crystal & space group & system & method & remark & result & observed \\
\hline
Fe2BiNbO6 & R3 & - & TASK & - & maximum local spin moment 3.798 μB & - \\
CaPtSiGe2 & I4mm & +2.4% biaxial strain in the (110) plane, other dimensions held & DFT (PBEsol) & without LO-TO splitting & ω_max(Γ) 350 cm-1 & - \\
molybdenum diarsenide & C2/m & on the lattice of TaAs2 & hybrid DFT (HSE06) & - & theoretical band gap 0.00 eV & unstrained MoAs2 (C2/m): band gap = 0 eV (a metal, no gap) \\
RbMgAgTe2 & I-4m2 & +1% uniaxial strain along [001], other dimensions held & DFT (LDA) & - & elastic strain energy 0.342 meV/atom; tension-positive uniaxial stress 0.421 GPa & - \\
InAl4PAs4 & R3m & - & PBEsol+D3(BJ) & - & electron effective mass 0.34 mₑ & - \\
AgAuAl2O4 & P-6m2 & - & PBEsol+D3 & - & B_0 182 GPa & - \\
LiScCu4 & F-43m & - & DFT (PBEsol) & - & B_0 108 GPa & - \\
BaHfSb2 & R-3m & - & PET-OMat-S (machine-learned potential) & - & Voigt–Reuss–Hill shear modulus 26.63 GPa; modulus of elasticity (Hill average) 67.65 GPa; elastic constant C11 78.91 GPa; elastic constant C12 24.08 GPa; elastic constant C13 38.80 GPa; elastic constant C33 83.17 GPa & - \\
Al6PAs5 & P3m1 & - & DFT (PBEsol) & - & B_0 74 GPa & - \\
Fr2MoAgCl6 & Fm-3m & - & DFT (PBEsol) & - & electron effective mass 0.42 mₑ & - \\
ilmenite-type ZnSiO3 & R-3 & - & MACE-MPA-0 (machine-learned potential) & - & V/N 9.3 Å^3/atom & ZnSiO3 (C2/c): volume = 11.05 Å³/atom (diffraction) \\
CdZn3SeTe3 & R3m & at 2 GPa & DFT (r2SCAN) & without LO-TO splitting & ω_max(Γ) 228 cm-1 & - \\
PbGe4S2Se3 & R3m & - & HSEsol & - & V/N 22.3 Å^3/atom & - \\
KTlS3 & Cmc21 & +3.38% shear strain between [001] and [010] & r²SCAN+D4+SOC & - & elastic strain energy 0.855 meV/atom; σ_shear 0.307 GPa & - \\
ZrNbSi2 & P21/m & - & MS-PBEl & - & E_form -0.69 eV atom⁻¹ & - \\
TaSn3Se8 & P2/m & - & DFT (r2SCAN) & doubtful: it includes the strain energy of another functional's geometry & E_form -0.53 eV atom⁻¹ & - \\